DFT results

compound; symmetry; system; functional; remark; result; experimental value
rutile (titanium(IV) oxide); -; -0.75% (100) biaxial strain; DFT (LDA); -; volume per atom 10.0 A^3/atom; unstrained TiO2 (P42/mnm): volume 10.38 Å³/atom (diffraction)
B-ditantalum pentoxide; -; +0.75% (010) biaxial strain; HSE06@PBE; -; calculated band gap 4.92 eV; unstrained Ta2O5 (phase not stated): band gap 3.9 eV
VAg₃; No. 221; -; LAK; -; "near-Fermi-level density of states (DOS, window half-width ≈ 0.2 eV) 0.374 states/eV per atom; average Fermi velocity 4.390 10⁵ m/s; spin polarisation near the Fermi level 2.70 %; highest spin moment of any atom 2.806 μB"; -
rutile-type zirconium(IV) oxide; -; +2.4% (001) biaxial strain; rigid-ion Morse (force field); without LO-TO splitting; highest optical phonon frequency at Γ 867 cm^-1; unstrained ZrO2 (monoclinic, P21/c): highest zone-centre phonon 753 cm⁻¹ (powder, Raman spectroscopy)
WNbCSi; R3m; -; DFT (PBE); -; "ρ_calc 9.574 g/cc; average distance from each atom to its closest neighbor 2.278 Å; unit-cell parameter a 3.123 Å; length of lattice vector c 19.51 Å; average W-site bond length (3 nearest neighbors) 2.117 Å"; -
CuAu-I ordered InGaAs2; P-4m2; -; PET-MAD-S 1.6+D3(BJ) (machine-learned potential); -; "elastic constant C44 42.84 GPa; Hill-averaged Poisson ratio 0.274; estimated Vickers hardness (empirical correlation) 4.850 GPa; aggregate compressional wave velocity VP 4.327 km/s; speed of sound (shear waves, polycrystal) 2.413 km/s; θD from the mean sound velocity 272.9 K"; -
Bi₂ScAlO₆; No. 123; -; DFT (PBE); doubtful: it includes the strain energy of another functional's geometry; ΔEf -1.98 eV/atom; -
Ti₂Ga; No. 194; under uniaxial strain of +2% in the [112̄0] direction; DFT (PBE); -; "unit-cell parameter a 4.524 Å; length of lattice vector c 5.453 Å; ρ_calc 5.608 g/cc; average distance from each atom to its closest neighbor 2.653 Å; shortest bond length from Ti to its first coordination sphere 2.616 Å; longest Ti bond length in the first coordination shell 2.985 Å"; unstrained Ti2Ga (Ni2In type, P63/mmc): a = 4.51, c = 5.5 Å (approximate composition, X-ray diffraction)
Ir2NiAgAl8; C222; -; MACE-MPA-0 (machine-learned potential); -; lowest zone-center optical phonon frequency (negative if imaginary) 53.27 cm^-1; -
ordered AlP₀.₅As₀.₂₅Sb₀.₂₅; No. 8; -; PET-OMat-S (machine-learned potential); -; volume per atom 23.6 A^3/atom; -
CeLaTa₂Te₂; No. 99; -; DFT (r2SCAN); doubtful: it includes the strain energy of another functional's geometry; ΔEf -0.39 eV/atom; -
Y₂Bi₂AsCl; No. 156; -; PBE+D3(BJ); -; near-Fermi-level density of states (DOS, window half-width ≈ 0.4 eV) 0.665 states/eV per atom; -
Mg₂HgSeTe₂; No. 119; -; DFT (PBEsol); doubtful; static dielectric constant κ 12.3; -
Pd₃Nb₂Se₈; No. 55; +1% (001) biaxial strain; DFT (PBEsol); -; "strain energy per atom 0.446 meV atom⁻¹; mean in-plane stress (negative in compression) 0.396 GPa"; -
IrMn; No. 12; -0.75% (001) biaxial strain; DFT (PBEsol); -; "near-Fermi-level density of states (DOS, window half-width ≈ 0.4 eV) 0.933 states/eV per atom; highest spin moment of any atom 2.455 μB; strain energy per atom 2.398 meV atom⁻¹; mean in-plane stress (negative in compression) -3.662 GPa"; -
tantalum(III) nitride (TaN); No. 186; -; PET-MAD-S 1.6 (machine-learned potential); -; "shear modulus (VRH average) 87.03 GPa; E_VRH 235.8 GPa; elastic constant C11 350.9 GPa; elastic constant C12 215.9 GPa; elastic constant C13 173.2 GPa; elastic constant C33 671.2 GPa"; TaN (hcp): Young's modulus 575.6 GPa
alpha-germanium(II) telluride; No. 160; at 3 GPa; DFT (PBEsol); -; volume per atom 24.8 A^3/atom; GeTe (Fm-3m) at ambient pressure: volume 27.16 Å³/atom (diffraction)
α-strontium; -; -; DFT (PBE); -; volume per atom 54.7 A^3/atom; volume 56.32 Å³/atom (diffraction)
zinc metasilicate (ZnSiO₃); No. 44; relaxed from the Imm2 structure; DFT (PBEsol); -; "speed of sound (shear waves, polycrystal) 4.153 km/s; θD from the mean sound velocity 671.4 K"; -
NbPtS₄; No. 10; -; PBE+D3(BJ); -; ΔEf -0.64 eV/atom; -
fluorite-type cobalt disilicide; -; under uniaxial strain of -3% in the [111] direction; PW91; -; lowest zone-center optical phonon frequency (negative if imaginary) 331.5 cm^-1; -
Ti₄PtSi₃; No. 6; under uniaxial strain of -3% in the [001] direction; DFT (PBE); -; "longest Pt bond length in the first coordination shell 2.792 Å; mean lateral strain ε_lat 1.042 %"; -
InGaO₃ II; -; +2% (0001) biaxial strain; GW (G0W0@PBE); -; calculated lowest direct bandgap 2.917 eV; unstrained InGaO3 (β-Ga2O3 type, C2/m): band gap 3.3 eV (approximate)
AgIn; No. 123; same cell size and shape as CuIn; DFT (PBE); -; calculated band gap 0.00 eV; -